| formula | space group | system | functional | remark | result | experimental value |
|---|---|---|---|---|---|---|
| orthorhombic AgCuAl | Imm2 | at 3 GPa | MACE-MPA-0 (machine-learned potential) | doubtful | volume 14.3 Å³ per atom | - |
| rhombohedral Cd₂BiCl | R3m | - | PBE+D3(BJ) | - | formation energy -0.19 eV per atom | - |
| LiNbO3-type ZnGeO3 | R3c | -2% biaxial strain in the (10-10) plane | PBE | - | hole mass (harmonic mean over directions) 2.778 m_e; energy relative to the unstrained cell 9.129 meV/atom; mean in-plane stress, positive in tension -7.302 GPa | - |
| CdI2-type hafnium disulphide | - | +1% biaxial strain in the (0001) plane | PET-OMat-S+D3(BJ) (machine-learned potential) | - | energy relative to the unstrained cell 2.182 meV/atom; mean in-plane stress, positive in tension 1.628 GPa | - |
| orthorhombic Ga₂BAs₃ | Imm2 | -2% biaxial strain in the (010) plane | HSE06@PBE | - | theoretical smallest direct gap 1.407 eV | - |
| cubic Ta₂MoHg | Fm3̄m | - | PBEsol | - | formation energy 0.27 eV per atom | - |
| W2MoReTe8 | Pm | +0.8% uniaxial strain along [100] | PBE+D3(BJ) | - | density of states within about 0.4 eV of the Fermi level 0.366 states/eV per atom; energy relative to the unstrained cell 0.643 meV/atom; uniaxial stress, positive in tension 1.143 GPa | - |
| Mn2Co3Pt | Cmmm | - | SevenNet-0 (machine-learned potential) | - | formation energy -0.01 eV per atom | - |
| spinel tricobalt tetroxide | - | at 8 GPa | PBEsol | - | lattice constant a 7.900 Å; density 6.487 g/cm³; mean distance to the nearest neighbour 1.877 Å; mean distance from the Co site to its first shell of neighbours 1.883 Å | Co3O4 (Fd-3m) at ambient pressure: density 6.07 g/cm³ (288 to 298 K); Co3O4 (spinel, Fd-3m) at ambient pressure: a = 8.084 Å |
| Mg2SnGeN4 | Pc | - | HSE06@PBE | - | theoretical band gap 3.00 eV | - |
| trigonal Ti₃GaN₄ | P3m1 | - | PBEsol | - | volume 11.8 Å³ per atom | - |
| tetragonal Fe₄Co₅Ni | P4/mmm | +3% uniaxial strain along [100] | WC | - | density of states within about 0.2 eV of the Fermi level 0.899 states/eV per atom; spin polarisation near the Fermi level -66.86 %; largest spin moment on one atom 2.797 μB | - |
| w-aluminum nitride | - | - | HSE06 | - | theoretical smallest direct gap 5.545 eV | band gap 6.2 eV (adamantine, 300 K) |
| gallium(II) selenide | - | two-dimensional (2D) nanosheet | HSE06 | - | ionization potential 6.01 eV | - |
| tetragonal dihafnium nitride | P4₂/mnm | at 16 GPa | LDA | - | density of states within about 0.2 eV of the Fermi level 0.420 states/eV per atom | - |
| Ga3AlAs4 | Pmm2 | +2% uniaxial strain along [100] | PBEsol | - | lattice constant a 4.090 Å; lattice constant b 8.021 Å; lattice constant c 5.603 Å; density 4.840 g/cm³; mean distance to the nearest neighbour 2.454 Å; shortest distance from As to its first shell of neighbours 2.451 Å | - |
| tetragonal Pt₅HgP | P4/mmm | - | WC | - | density of states within about 0.2 eV of the Fermi level 0.453 states/eV per atom | - |
| trigonal ordered Mg₀.₅Cd₀.₅Te | P3m1 | +1.5% shear strain between [1-100] and [0001] | LDA | - | theoretical band gap 1.25 eV | - |
| monoclinic Zn₆SeTe₅ | Cm | - | PBEsol | without LO-TO splitting | highest zone-center phonon frequency 202 cm⁻¹ | - |
| rhombohedral PtSiCSn | R3m | - | r²SCAN+rVV10 | - | volume 15.2 Å³ per atom | - |
| FePt2Ni4 | R-3m | -0.8% biaxial strain in the (0001) plane | PBE | - | density of states within about 0.2 eV of the Fermi level 1.347 states/eV per atom; spin polarisation near the Fermi level -71.67 %; largest spin moment on one atom 2.887 μB; energy relative to the unstrained cell 2.084 meV/atom; mean in-plane stress, positive in tension -3.452 GPa | - |
| 33R-silicon carbide | - | - | PET-MAD-S 1.6 (machine-learned potential) | - | formation energy -0.34 eV per atom | SiC (phase not stated): formation enthalpy -65.3 kJ/mol, or -0.338 eV/atom (298 K, marked uncertain) |
| monoclinic ordered Sn₀.₅GeSi₁.₅N₄ | Pm | +2.4% biaxial strain in the (001) plane | PBEsol | - | longest distance from Si to its first shell of neighbours 1.829 Å; strain normal to the (001) plane -2.350 % | - |
| orthorhombic AgTlTeO₃ | Iba2 | +3.38% shear strain between [100] and [010] | rev-vdW-DF2 | - | mean distance to the nearest neighbour 2.087 Å; shortest distance from Te to its first shell of neighbours 1.906 Å; longest distance from Te to its first shell of neighbours 1.916 Å | - |
| cubic Er₃Ni₂₀C₆ | Fm3̄m | - | PBE | - | volume 10.4 Å³ per atom | - |
| BaMgS2 | R-3m | - | PET-OMAD-S+D3(BJ) (machine-learned potential) | - | volume 23.0 Å³ per atom | - |
| cubic Al₄P₃N | P4̄3m | - | PBE | - | formation energy -0.67 eV per atom | - |
| monoclinic ordered RuGe₀.₅Si₀.₅ | P2₁ | - | PET-OMat-S (machine-learned potential) | - | formation energy -0.42 eV per atom | - |
| orthorhombic SrFeF₄ | Cmc2₁ | - | PBE+U | - | net magnetic moment 0.00 μB per atom | - |
| fct iron platinum | - | - | PBEsol | - | density of states within about 0.2 eV of the Fermi level 0.647 states/eV per atom; mean Fermi velocity 5.147 10⁵ m/s; spin polarisation near the Fermi level -34.87 %; largest spin moment on one atom 2.855 μB | ordered moment 2.8 μB (for Fe, by neutron diffraction, on a bulk sample) |
| hexagonal Cu₆ZnGe | P6̄m2 | -0.8% biaxial strain in the (0001) plane | PET-OMAD-S (machine-learned potential) | - | volume 11.9 Å³ per atom | - |
| tetragonal HfCo₂Si | P4/mmm | - | CHGNet 0.3.0 (machine-learned potential) | doubtful: it relaxed to a cell whose proportions differ from the given one's by over 8% | volume 13.2 Å³ per atom | - |